Simulation summary

When tetragonal MnSO4 (manganese sulfate) (I41/amd, #141) is calculated with r2SCAN+U, the maximum magnetic moment on an individual atom is 4.41 μ_B, the spontaneous magnetization is 0.00 T and the E(lowest non-FM order) − E(FM) is -3 meV per magnetic atom. When MnSO4 (orthorhombic, Cmcm) is measured, the ordered moment is 4.8 μB (for Mn, 4.2 K).

We ran r2SCAN+U on tetragonal Ba2CoNbO6 (barium cobalt niobium oxide) (I4/mmm, #139) and found that its maximum magnetic moment on an individual atom is 2.97 μ_B, its spontaneous magnetization is 0.00 T and its E(lowest non-FM order) − E(FM) is -29 meV per magnetic atom.

We ran r2SCAN+U on NaFeO2 (Cc) and found that its maximum magnetic moment on an individual atom is 3.70 μ_B, its spontaneous magnetization is 0.00 T and its E(lowest non-FM order) − E(FM) is -273 meV per magnetic atom. Experiment gives NaFeO2 (R-3m) a saturation moment per atom of 1.25 μB (in a saturating field, pulsed-field magnetization to 25 T). Experiment gives NaFeO2 (β, Pna21) an ordered moment of 4.2 μB (for Fe, 290 K).

When rhombohedral La4Mn2P2O5 (R-3m, #166) is calculated with PBE, the maximum magnetic moment on an individual atom is 3.11 μ_B, the spontaneous magnetization is 0.00 T and the E(lowest non-FM order) − E(FM) is -182 meV per magnetic atom.